Simulation summary

r2SCAN+U run on monoclinic V2O3F in Pc finished: volume = 10.3 Å³ per atom
r2SCAN run on tetragonal CaMg2Al2 in I4/mmm finished: volume = 23.8 Å³ per atom
r2SCAN+rVV10 run on β-stannous selenide in Cmcm finished: volume = 26.4 Å³ per atom; vs experiment: SnSe (Fm-3m): volume 27.27 Å³/atom (diffraction)
HSE06 run on hexagonal potassium osmate(VI) (K2OsO4) in P-62m finished: volume = 16.4 Å³ per atom
r2SCAN run on hexagonal MnOsAs in P-62m finished: volume = 15.0 Å³ per atom
HSE06 run on rhombohedral thorium nitride fluoride (ThNF) in R-3m finished: volume = 15.6 Å³ per atom
r2SCAN run on monoclinic Mn2FeReO6 in P2_1/c finished: volume = 10.4 Å³ per atom
r2SCAN run on hexagonal La2MgAl3 in P6_3/mmc finished: volume = 23.6 Å³ per atom
r2SCAN run on rhombohedral Si2P3H5 in R3 finished: volume = 19.6 Å³ per atom
r2SCAN run on trigonal KLaMgSb2 in P3m1 finished: volume = 36.2 Å³ per atom
r2SCAN+rVV10 run on monoclinic Na2MgSiS4 in Pc finished: volume = 21.5 Å³ per atom
r2SCAN+rVV10 run on trigonal Rb2MgNiCl6 in P-3m1 finished: volume = 24.1 Å³ per atom
r2SCAN+U run on orthorhombic KCoO2 in Pca2_1 finished: volume = 15.5 Å³ per atom; vs experiment: KCoO2 (P4/nmm): volume 14.36 Å³/atom (diffraction)
r2SCAN+rVV10 run on trigonal RaCa2Bi2 in P-3m1 finished: volume = 41.7 Å³ per atom
HSEsol run on rhombohedral thallium bismuth diselenide (TlBiSe2) in R-3m finished: volume = 29.0 Å³ per atom
HSE06 run on PbCl2-type barium chlorobromide finished: volume = 31.7 Å³ per atom
r2SCAN+U run on triclinic lithium gadolinium double tungstate (LiGdW2O8) in P-1 finished: volume = 12.9 Å³ per atom
PBE run on tetragonal CeB5 in P4/mmm finished: volume = 11.1 Å³ per atom
r2SCAN+rVV10 run on monoclinic RbNb3O2N4 in C2/m finished: volume = 15.2 Å³ per atom
r2SCAN+rVV10 run on CuNb3S6 in Cmc21, no spin finished: volume = 18.7 Å³ per atom
r2SCAN+rVV10 run on orthorhombic RbSrCl3 in Pnma finished: volume = 32.6 Å³ per atom
r2SCAN run on LiSrSb in P63/mmc finished: volume = 28.2 Å³ per atom; vs experiment: LiSrSb (Pnma): volume 27.29 Å³/atom (diffraction)
r2SCAN run on cubic Cr5VS8 in F-43m finished: volume = 18.3 Å³ per atom
r2SCAN+rVV10 run on Li2GeSe2S in Cmc21 finished: volume = 22.3 Å³ per atom
r2SCAN+rVV10 run on vacancy-ordered double perovskite rubidium hexabromoplatinate(IV) finished: volume = 30.7 Å³ per atom
r2SCAN run on monoclinic Gd(SeO3)F in P2_1/m finished: volume = 17.4 Å³ per atom
PBE run on monoclinic Mg2As2O5 in C2/c finished: volume = 17.7 Å³ per atom
r2SCAN run on Cu3Mo2Cl9 in Cm finished: volume = 22.0 Å³ per atom
r2SCAN+rVV10 run on monoclinic NaSbO2(OH)2 in P2_1/c finished: volume = 9.8 Å³ per atom
r2SCAN+rVV10 run on monoclinic TaSe4 in C2/m finished: volume = 25.2 Å³ per atom
PBE run on HfOs in Pm-3m finished: volume = 17.3 Å³ per atom; vs experiment: volume 16.99 Å³/atom (diffraction)
r2SCAN run on tetragonal Tl2MnSe4 in I-4c2 finished: volume = 34.5 Å³ per atom